When Pt (space group Fm-3m) is calculated with GFN1-xTB (tight binding), the elastic constant C11 is 196.9 GPa, the elastic constant C12 is 189.0 GPa and the elastic constant C44 is -15.85 GPa. As measured, Pt (Fm-3m) has a C11 of 347 GPa (fcc), a C12 of 250.7 GPa (single crystal, 300 K) and a C44 of 76.5 GPa (fcc). We ran SevenNet-0 (machine-learned potential) on trigonal Co$_{2}$RuSi$_{6}$ (cobalt ruthenium silicide) (space group P$\bar{3}$m1) and found that its elastic constant C11 is 171.6 GPa, its elastic constant C12 is 152.1 GPa, its elastic constant C13 is 167.4 GPa, its elastic constant C33 is 232.0 GPa and its elastic constant C44 is 29.13 GPa. When LuScO2I2 (space group P4mm) is calculated with SevenNet-l3i5+D3(BJ) (machine-learned potential), the elastic constant C11 is 127.6 GPa, the elastic constant C12 is 31.49 GPa, the elastic constant C13 is 9.24 GPa, the elastic constant C33 is 35.91 GPa and the elastic constant C44 is -7.29 GPa. When AgCrSSe (space group R3m) is calculated with PET-OMat-S (machine-learned potential), the elastic constant C11 is 109.4 GPa, the elastic constant C12 is 48.08 GPa, the elastic constant C13 is 49.64 GPa, the elastic constant C33 is 89.94 GPa and the elastic constant C44 is -12.71 GPa. We ran GGA-PBE on rhombohedral lead zirconate titanate 50/50 (space group R3m) (remark: doubtful: the cell is unstable against strain in DFT) and found that its elastic constant C11 is 208.9 GPa, its elastic constant C12 is 95.93 GPa, its elastic constant C13 is 55.46 GPa, its elastic constant C33 is 168.5 GPa and its elastic constant C44 is -4.65 GPa. When rhombohedral InBiSe$_{2}$Te (space group R3m) is calculated with PET-MAD-S 1.6+D3(BJ) (machine-learned potential), the elastic constant C11 is 46.52 GPa, the elastic constant C12 is 57.74 GPa, the elastic constant C13 is 20.41 GPa, the elastic constant C33 is 41.91 GPa and the elastic constant C44 is 2.03 GPa. We ran r²SCAN on trigonal lanthanum scandium oxide (space group P3m1) (cell parameters taken from LaLuO$_{3}$) and found that its elastic constant C11 is 166.1 GPa, its elastic constant C12 is 114.5 GPa, its elastic constant C13 is 48.78 GPa, its elastic constant C33 is 88.45 GPa and its elastic constant C44 is 47.74 GPa. We ran SevenNet-0 (machine-learned potential) on tetragonal CdScGaC$_{2}$ (cadmium scandium gallium carbide) (space group P$\bar{4}$m2) and found that its elastic constant C11 is 84.14 GPa, its elastic constant C12 is 159.0 GPa, its elastic constant C13 is 62.61 GPa, its elastic constant C33 is 211.3 GPa and its elastic constant C44 is 43.41 GPa. We ran CHGNet 0.3.0 (machine-learned potential) on α-elemental tin (space group Fd$\bar{3}$m) and found that its elastic constant C11 is 38.17 GPa, its elastic constant C12 is 44.78 GPa and its elastic constant C44 is -9.73 GPa. As measured, Sn (Fd-3m) has a C11 of 69 GPa (cubic, single crystal), a C12 of 29.3 GPa (gray tin, 300 K) and a C44 of 36.2 GPa (gray tin, 300 K). When tetragonal stannic oxide (space group P4$_{2}$/nmc) is calculated with GGA-PBEsol (remark: doubtful: the cell is unstable against strain in DFT), the elastic constant C11 is 274.1 GPa, the elastic constant C12 is 249.6 GPa, the elastic constant C13 is 75.94 GPa, the elastic constant C33 is 211.4 GPa, the elastic constant C44 is -16.21 GPa and the shear modulus (Hill average) is 27.18 GPa. When SnO2 (P42/mnm) is measured, the shear modulus is 101 GPa (single crystal, Voigt-Reuss-Hill average of ultrasonic elastic constants). We ran PET-OMat-S (machine-learned potential) on Cu2InSn (space group P4/mmm) (remark: doubtful: it relaxed to a cell whose proportions differ from the given one's by over 8%) and found that its elastic constant C11 is 76.95 GPa, its elastic constant C12 is 62.88 GPa, its elastic constant C13 is 61.07 GPa, its elastic constant C33 is 92.54 GPa and its elastic constant C44 is -8.33 GPa. We ran MACE-MPA-0 (machine-learned potential) on trigonal KAu$_{3}$O$_{2}$ (potassium gold oxide) (space group P$\bar{3}$m1) (remark: doubtful: it relaxed to a cell whose proportions differ from the given one's by over 8%) and found that its elastic constant C11 is 18.58 GPa, its elastic constant C12 is 10.36 GPa, its elastic constant C13 is 4.23 GPa, its elastic constant C33 is 16.35 GPa and its elastic constant C44 is 0.09 GPa. We ran PET-OMat-S (machine-learned potential) on hexagonal Au$_{6}$CSi$_{2}$ (space group P$\bar{6}$2m) and found that its elastic constant C11 is 32.76 GPa, its elastic constant C12 is 81.17 GPa, its elastic constant C13 is 51.79 GPa, its elastic constant C33 is 197.5 GPa and its elastic constant C44 is -6.60 GPa. When cubic aluminium (space group Im$\bar{3}$m) (under 2 GPa) is calculated with EAM (force field), the elastic constant C11 is 59.85 GPa, the elastic constant C12 is 70.81 GPa and the elastic constant C44 is 28.13 GPa. We ran SevenNet-0 (machine-learned potential) on hexagonal disodium oxide (space group P6$_{3}$/mmc) (remark: doubtful: the cell is unstable against strain in DFT) and found that its elastic constant C11 is 58.12 GPa, its elastic constant C12 is 77.37 GPa, its elastic constant C13 is 20.00 GPa, its elastic constant C33 is 35.64 GPa and its elastic constant C44 is 31.90 GPa. When hexagonal TaLiNCl (space group P$\bar{6}$m2) is calculated with PET-OMat-S (machine-learned potential), the elastic constant C11 is 253.5 GPa, the elastic constant C12 is 121.3 GPa, the elastic constant C13 is 9.75 GPa, the elastic constant C33 is 109.7 GPa and the elastic constant C44 is -10.86 GPa. We ran GGA-PBEsol on Ag2MgC2O6 (space group R-3) and found that its elastic constant C11 is 174.6 GPa, its elastic constant C12 is 78.45 GPa, its elastic constant C13 is 70.86 GPa, its elastic constant C33 is 93.85 GPa and its elastic constant C44 is 0.44 GPa. When cubic LiGaIr$_{4}$O$_{8}$ (lithium gallium iridium oxide) (space group F$\bar{4}$3m) is calculated with MACE-MPA-0 (machine-learned potential), the elastic constant C11 is 126.1 GPa, the elastic constant C12 is 99.62 GPa and the elastic constant C44 is -2.85 GPa. When rhombohedral NaAgCl$_{2}$ (sodium silver chloride) (space group R3m) is calculated with PET-OMat-S+D3(BJ) (machine-learned potential), the elastic constant C11 is 32.65 GPa, the elastic constant C12 is 29.74 GPa, the elastic constant C13 is 21.20 GPa, the elastic constant C33 is 25.58 GPa and the elastic constant C44 is 0.79 GPa. When delta-zirconium(II) hydride is calculated with GGA-PBE (remark: doubtful: the cell is unstable against strain in DFT), the elastic constant C11 is 88.26 GPa, the elastic constant C12 is 158.0 GPa and the elastic constant C44 is -33.09 GPa. When beta-cobalt metal is calculated with DFT-LDA, the elastic constant C11 is 392.1 GPa, the elastic constant C12 is 228.8 GPa, the elastic constant C44 is 195.9 GPa, the Poisson's ratio (Hill average) is 0.291, the longitudinal speed of sound in a polycrystal is 6.917 km/s and the transverse speed of sound in a polycrystal is 3.758 km/s. Experimentally, Co (Fm-3m) has a C11 of 225 GPa (298 K), a C12 of 160 GPa (298 K), a C44 of 92 GPa (298 K) and a Poisson's ratio of 0.337 (β (fcc), 298 K). Experimentally, Co (P63/mmc) has a longitudinal speed of sound of 5.73 km/s (polycrystal) and a transverse speed of sound of 3.1 km/s (293 K). When trigonal ZnPbSSe (space group P3m1) is calculated with GGA-PBEsol (remark: doubtful: the cell is unstable against strain in DFT), the elastic constant C11 is 75.16 GPa, the elastic constant C12 is 30.56 GPa, the elastic constant C13 is 17.63 GPa, the elastic constant C33 is 47.90 GPa and the elastic constant C44 is -17.07 GPa. We ran GGA-PBE on rhombohedral sodium indate (space group R$\bar{3}$m) (remark: doubtful: the cell is unstable against strain in DFT) and found that its elastic constant C11 is 144.2 GPa, its elastic constant C12 is 53.50 GPa, its elastic constant C13 is 36.78 GPa, its elastic constant C33 is 236.0 GPa and its elastic constant C44 is -24.52 GPa. We ran SevenNet-l3i5 (machine-learned potential) on rhombohedral PbCdTe$_{2}$ (lead cadmium telluride) (space group R3m) and found that its elastic constant C11 is 34.70 GPa, its elastic constant C12 is 22.18 GPa, its elastic constant C13 is 21.14 GPa, its elastic constant C33 is 43.96 GPa and its elastic constant C44 is 0.20 GPa. We ran PET-OMat-S+D3(BJ) (machine-learned potential) on InTe (space group R3m) (on the lattice of InSe) and found that its elastic constant C11 is 69.41 GPa, its elastic constant C12 is 51.83 GPa, its elastic constant C13 is 45.12 GPa, its elastic constant C33 is 118.8 GPa and its elastic constant C44 is -44.51 GPa. We ran GGA-PBEsol on MgCdO2 (space group P3m1) (on the lattice of MgZnO2) and found that its elastic constant C11 is 198.8 GPa, its elastic constant C12 is 198.2 GPa, its elastic constant C13 is 208.0 GPa, its elastic constant C33 is 217.5 GPa and its elastic constant C44 is -10.97 GPa. When rhombohedral MgRuAs$_{2}$ (magnesium ruthenium arsenide) (space group R3m) is calculated with PET-OMAD-S (machine-learned potential), the elastic constant C11 is 54.24 GPa, the elastic constant C12 is 148.8 GPa, the elastic constant C13 is 47.07 GPa, the elastic constant C33 is 52.30 GPa and the elastic constant C44 is -354.4 GPa. We ran GGA-PBEsol on tetragonal Th$_{2}$N$_{2}$S (space group I4/mmm) (remark: doubtful: the cell is unstable against strain in DFT) and found that its elastic constant C11 is 213.9 GPa, its elastic constant C12 is 59.67 GPa, its elastic constant C13 is 36.35 GPa, its elastic constant C33 is 133.8 GPa and its elastic constant C44 is -10.32 GPa. We ran MACE-MPA-0 (machine-learned potential) on body-centered cubic metallic lead (remark: doubtful: the cell is unstable against strain in DFT) and found that its elastic constant C11 is 31.70 GPa, its elastic constant C12 is 39.95 GPa and its elastic constant C44 is 14.45 GPa. When face-centered cubic wolfram is calculated with rev-vdW-DF2 (remark: doubtful: the cell is unstable against strain in DFT), the elastic constant C11 is 72.96 GPa, the elastic constant C12 is 416.3 GPa and the elastic constant C44 is -140.7 GPa. We ran PET-OMAD-S (machine-learned potential) on rhombohedral ordered Sn$_{1.5}$Si$_{0.5}$C$_{3}$ (space group R3m) and found that its elastic constant C11 is 114.7 GPa, its elastic constant C12 is 113.8 GPa, its elastic constant C13 is 43.20 GPa, its elastic constant C33 is 207.7 GPa and its elastic constant C44 is -100.3 GPa. We ran r²SCAN+rVV10 on tetragonal tungsten triselenide (space group P4/nmm) and found that its elastic constant C11 is 79.11 GPa, its elastic constant C12 is 49.35 GPa, its elastic constant C13 is 7.81 GPa, its elastic constant C33 is 19.61 GPa and its elastic constant C44 is -0.28 GPa.